{"formula": "NbSiC2", "sg": "R3m", "xc": "LDA", "remark": "doubtful: it includes the strain energy of another functional's geometry", "ΔE_f [eV atom⁻¹]": 0.15}
{"formula": "Ca₂LaO₆Ru", "sg": "P1̄", "xc": "HLE17", "magnetic moment per atom [μB per atom]": 0.30}
{"formula": "InSSc₂", "sg": "R3̄m", "xc": "LDA", "c13 [GPa]": 68.84, "c33 [GPa]": 149.9, "c44 [GPa]": 63.11, "Voigt-Reuss-Hill Poisson ratio ν_VRH": 0.270, "isotropic aggregate V_P [km/s]": 5.573, "transverse sound velocity v_t of the polycrystalline aggregate [km/s]": 3.129}
{"formula": "Si₅Sn", "sg": "P2/c", "xc": "TPSS", "average electron effective mass [mₑ]": 0.28}
{"formula": "Cu₆NbTi₅", "sg": "Immm", "xc": "PBEsol", "lowest q = 0 optical phonon frequency ν_opt (minus sign if imaginary) [cm-1]": -28.89}
{"formula": "Y6Ga3O2", "sg": "I4/mmm", "xc": "HSE06", "DOS near E_F (about ±0.4 eV) [states/eV per atom]": 0.270, "G_Hill [GPa]": 42.54, "isotropic Young's modulus in the Voigt–Reuss–Hill (VRH) scheme [GPa]": 107.6, "c11 [GPa]": 136.5, "c12 [GPa]": 60.69, "c13 [GPa]": 39.32}
{"formula": "N₆Zn", "sg": "C2", "case": "(010) in-plane biaxial strain of +0.8%", "xc": "r²SCAN", "hole effective mass (harmonic mean over directions) [mₑ]": 1.731, "strain energy E_s [meV/atom]": -0.045, "average in-plane normal stress (+ tensile, − compressive) [GPa]": 0.252}
{"formula": "Pt₂S₂Se₄Sn", "sg": "P3m1", "case": "uniaxial strain ∥ [0001]: +1.5%", "xc": "rev-vdW-DF2", "atomic volume [Å^3/atom]": 21.9}
{"formula": "Hf₁₀PdPt", "sg": "C2/m", "xc": "PBEsol", "DOS near E_F (about ±0.4 eV) [states/eV per atom]": 1.071}
{"formula": "MnRuI6", "sg": "C2/m", "xc": "rev-vdW-DF2", "remark": "doubtful", "ΔE_f [eV atom⁻¹]": -0.45}
{"formula": "As₂GaIn₃N₂", "sg": "Pmm2", "xc": "LDA", "DOS near E_F (about ±0.2 eV) [states/eV per atom]": 0.162}
{"formula": "In2Zr2Se3S3", "sg": "Pm", "xc": "BEEF-vdW", "ΔE_f [eV atom⁻¹]": -0.90}
{"formula": "Mg₂O₃Pd", "sg": "Immm", "xc": "mBEEF", "DOS near E_F (about ±0.2 eV) [states/eV per atom]": 0.577}
{"formula": "Cu₂Ni₇", "sg": "P3̄1m", "xc": "r²SCAN", "remark": "without LO-TO splitting", "highest optical phonon frequency at Γ [cm-1]": 271}
{"formula": "FeCu2", "sg": "P21/m", "case": "+4.5% shear strain between [100] and [010]", "xc": "PBEsol", "remark": "not the ground state", "DOS near E_F (about ±0.4 eV) [states/eV per atom]": 1.069, "maximum local spin moment [Bohr magnetons]": 2.451, "strain energy E_s [meV/atom]": 6.533, "shearing stress (τ) [GPa]": 4.158}
{"formula": "NaP3O8", "sg": "C2/m", "case": "-1% uniaxial strain along [001]", "xc": "r²SCAN", "computed lowest direct bandgap [eV]": 5.495}
{"formula": "Sb2Te3", "sg": "R-3c", "case": "+2% uniaxial strain along [1-100]", "xc": "WC", "computed E_g [eV]": 0.00, "observed": "unstrained Sb2Te3 (rhombohedral, R-3m): band gap 0.3 eV"}
{"formula": "GaNbO₂", "sg": "R3̄m", "xc": "PBEsol", "DOS near E_F (about ±0.2 eV) [states/eV per atom]": 0.356, "average band velocity magnitude at E_F [10⁵ m/s]": 5.594}
{"formula": "Al₈AsGa₂P₄Sb₅", "sg": "C2", "case": "+2% equibiaxial strain in (001), other strain components zero", "xc": "HSE06", "computed lowest direct bandgap [eV]": 1.318, "strain energy E_s [meV/atom]": 8.930, "average in-plane normal stress (+ tensile, − compressive) [GPa]": 2.873}
{"formula": "Pb₃S₄Sn", "sg": "Pmn2₁", "xc": "vdW-DF3-opt2", "remark": "doubtful: it includes the strain energy of another functional's geometry", "ΔE_f [eV atom⁻¹]": -0.64}
{"formula": "CuLuSn₂", "sg": "P4/nmm", "xc": "r²SCAN", "atomic volume [Å^3/atom]": 21.4}
{"formula": "Ge₅N₈Sn", "sg": "F4̄3m", "xc": "r²SCAN", "bulk modulus B_0 [GPa]": 232}
{"formula": "Lu₂SSe₂", "sg": "Immm", "xc": "PBEsol", "hole effective mass (harmonic mean over directions) [mₑ]": 0.327}
{"formula": "Ag₃Cu₄In₃Sn₂", "sg": "R3m", "xc": "LDA", "remark": "doubtful: it includes the strain energy of another functional's geometry", "ΔE_f [eV atom⁻¹]": 0.14}
{"formula": "Ba₃Fe₂O₉Sn", "sg": "P3̄m1", "xc": "HLE17", "magnetic moment per atom [μB per atom]": 0.55}
{"formula": "Ca2Rh3P", "sg": "R-3m", "xc": "PBEsol", "lattice parameter a [angstrom]": 5.452, "unit-cell parameter c [angstrom]": 11.45, "ρ_calc [g/cm3]": 7.100, "nearest-neighbor distance averaged over all atoms [angstrom]": 2.595}
{"formula": "Fe₄NiPd₃", "sg": "I4/mmm", "xc": "SOGGA11", "magnetic moment per atom [μB per atom]": 1.60}
{"formula": "CSe₂", "sg": "Pnma", "case": "under 2 GPa pressure", "xc": "HSE06+D3", "computed lowest direct bandgap [eV]": 2.713}
{"formula": "BaBr₂O₆", "sg": "C2/c", "xc": "r²SCAN", "ΔE_f [eV atom⁻¹]": -0.79, "observed": "formation enthalpy -752.7 kJ/mol (compiled standard thermochemical table)"}
{"formula": "CdF₆Mo", "sg": "R3̄", "xc": "PBEsol", "magnetic moment per atom [μB per atom]": 0.25}
{"formula": "C15 Co₂Ta", "sg": "Fd3̄m", "xc": "r²SCAN", "DOS near E_F (about ±0.2 eV) [states/eV per atom]": 0.787, "spin polarization P close to the Fermi level [%]": 23.60, "maximum local spin moment [Bohr magnetons]": 1.460}
{"formula": "YGa", "sg": "Cmcm", "case": "+2% uniaxial strain along [100]", "xc": "PBEsol", "DOS near E_F (about ±0.2 eV) [states/eV per atom]": 0.825, "average band velocity magnitude at E_F [10⁵ m/s]": 3.065, "strain energy E_s [meV/atom]": 2.140, "applied uniaxial stress (σ > 0 for tension) [GPa]": 1.575}